Simulation summary

1. BeAg2F4 (I-42m): optB88-vdW (remark: doubtful: it includes the strain energy of another functional's geometry) heat of formation -2.08 eV per atom
2. Mg3HgZn2S6 (P1), P1 order with 47% unlike pairs: GW (G0W0@r2SCAN) calculated energy band gap 3.50 eV
3. GdCuO2 (P63/mmc): SevenNet-l3i5 (machine-learned potential) heat of formation -2.34 eV per atom
4. La8Sb2Te4SeS (C2/m): BEEF-vdW heat of formation -1.63 eV per atom
5. W4IrPt3 (Fmm2), +0.8% uniaxial strain along [010]: PET-OMat-S (machine-learned potential) strain-induced change in total energy 1.555 meV atom⁻¹, tension-positive uniaxial stress 3.974 GPa
6. K2NaUI6 (Fm-3m): hybrid DFT (HSE06) (remark: doubtful: it includes the strain energy of another functional's geometry) heat of formation -1.52 eV per atom
7. RaCaScNbO6 (F-43m): hybrid DFT (HSE06) cell volume per atom 13.6 Å3/atom
8. Sc2O3 (R-3c): SevenNet-0 (machine-learned potential) heat of formation -3.57 eV per atom; vs lab value: Sc2O3 (Ia-3): formation enthalpy = -455.4 kcal/mol (298 K)
9. LaInWO6 (P312): G0W0+BSE (remark: doubtful) Eb (lowest direct exciton) 0.665 eV, optical gap (lowest bright exciton) 3.722 eV, BSE refractive index at 589 nm 2.257
10. Ba2SrRuS6 (I4/m): hybrid DFT (HSE06) largest local magnetic moment (spin contribution) 0.008 Bohr magnetons
11. Cu2CdGeTe4 (C2): DFT (r2SCAN) total energy with respect to the I-42m-ordered phase 14.14 meV atom⁻¹
12. TiVO4 (Pmc21), +1.5% biaxial strain in the (001) plane, other dimensions held: MS2 D(E) averaged from about 0.4 eV below to about 0.4 eV above EF 0.112 states/eV per atom, spin polarization ratio near the Fermi energy 97.11 %, largest local magnetic moment (spin contribution) 1.053 Bohr magnetons
13. In2Ga2AsSb3 (P4mm): MS-B86bl D(E) averaged from about 0.2 eV below to about 0.2 eV above EF 0.575 states/eV per atom
14. AgInTe2 (Pca21): mBJ electron effective mass m* 0.09 m₀
15. CaCu4In (F-43m), at 2 GPa: DFT (r2SCAN) D(E) averaged from about 0.2 eV below to about 0.2 eV above EF 0.428 states/eV per atom
16. Pb2SnZr3O9 (Cmmm): DFT (PBEsol) heat of formation -2.49 eV per atom
17. ε-Bi2O3: DFT (r2SCAN) unit cell dimension a 5.082 Å, cell parameter along the b axis 12.69 Å, c 5.604 Å, volumetric mass density 8.561 g/cc, mean nearest-neighbour distance 2.118 Å; vs lab value: a = 4.955, b = 12.73, c = 5.585 Å (293 K, diffraction, on the paper's own axes); Bi2O3 (α, P21/c): density = 9.39 g/cm³
18. TiWMn (I4mm), +2% biaxial strain in the (110) plane, other dimensions held: SevenNet-0 (machine-learned potential) (remark: doubtful: it relaxed to a cell whose proportions differ from the given one's by over 8%) strain-induced change in total energy 14.68 meV atom⁻¹, average of the two in-plane principal stresses (tension taken as positive) 7.449 GPa
19. W3CoNi4 (P4/mmm), on the lattice of Fe3CoNi4: DFT (PBEsol) (remark: doubtful) magnetocrystalline anisotropy K per atom (K > 0 for an easy axis) -0.002 meV atom⁻¹, volumetric magnetocrystalline anisotropy Kmc (positive for easy axis, negative for easy plane) -0.037 MJ/m³
20. Ru2SiGe (P21): PET-OMat-S (machine-learned potential) heat of formation -0.42 eV per atom
21. Ta3Os (Pm-3n), +1.5% uniaxial strain along [110]: DFT (PBEsol) cell volume per atom 16.8 Å3/atom
22. KN3 (R-3m): DFT (PBEsol) total (electronic + ionic) dielectric constant 4.5; vs lab value: KN3 (I4/mcm): static permittivity = 6.9
23. BSe (Fmm2): hybrid DFT (HSE06) calculated smallest direct gap 3.935 eV, median photon energy of the optical transitions 7.156 eV
24. GaAs5Se6Te3 (P3m1), +3% biaxial strain in the (0001) plane: rev-vdW-DF2 strain-induced change in total energy 11.70 meV atom⁻¹, average of the two in-plane principal stresses (tension taken as positive) 2.491 GPa